First-principles data

According to DFT (r2SCAN), Ga₃Pd₂Sc₆Sn (I4mm) has an atomic volume of 19 Å³/atom. At the MACE-MPA-0 (machine-learned potential) level, CClLaN₂ (P2₁/m) (-3.6% biaxial strain in the (001) plane) shows an atomic volume of 16 Å³/atom. In experiments on unstrained CClLaN2 (P21/m), the volume is 15.92 Å³/atom (diffraction). At the MACE-MPA-0 (machine-learned potential) level, BeSeTeZn (P3m1) shows an atomic volume of 23 Å³/atom. At the DFT (PBEsol) level, Al₂AsIn₃N₄ (Imm2) shows an atomic volume of 15 Å³/atom. According to DFT (PBEsol), Co₁₃Ir₃ (P4/mmm) (remark: doubtful: it relaxed to a cell whose proportions differ from the given one's by over 8%) has an atomic volume of 11 Å³/atom. At the DFT (PBEsol) level, CdO₇S₂ (P1̄) shows an atomic volume of 16 Å³/atom. According to DFT (PBEsol), Al₅Cu₄Rh (C2/m) has an atomic volume of 14 Å³/atom. At the DFT (PBEsol) level, Ni₃PtS₆ (R3̄) (R-3 order with 50% unlike pairs) shows an atomic volume of 15 Å³/atom. According to rev-vdW-DF2, HfPtSe₆Sn (R3) has an atomic volume of 25 Å³/atom. According to SevenNet-0 (machine-learned potential), GeSi₅Sn₂ (Cmm2) has an atomic volume of 24 Å³/atom. At the HSE06+D3 level, thiourea (CH₄N₂S) (Pnma) (at 3 GPa) shows an atomic volume of 9 Å³/atom. Experimentally, CH4N2S (Pnma) at ambient pressure has a volume of 11.27 Å³/atom (diffraction). According to HISS, CY₂ (R3̄m) has an atomic volume of 23 Å³/atom. When it is measured, the volume is 22.71 Å³/atom (diffraction). At the DFT-LDA level, AuSb₂Si₄ (C2/m) shows an atomic volume of 21 Å³/atom. At the DFT (r2SCAN) level, CdO₈SiZn₅ (Immm) shows an atomic volume of 11 Å³/atom. According to DFT (r2SCAN), Rh₄Ti₃V (I4/mmm) (remark: doubtful) has an atomic volume of 15 Å³/atom. According to DFT (PBEsol), Mn3Si (Fm-3m) (+1% biaxial strain in the (001) plane) (remark: doubtful) has an atomic volume of 11 Å³/atom. Experimentally, unstrained Mn3Si (Fm-3m) has a volume of 11.67 Å³/atom (diffraction).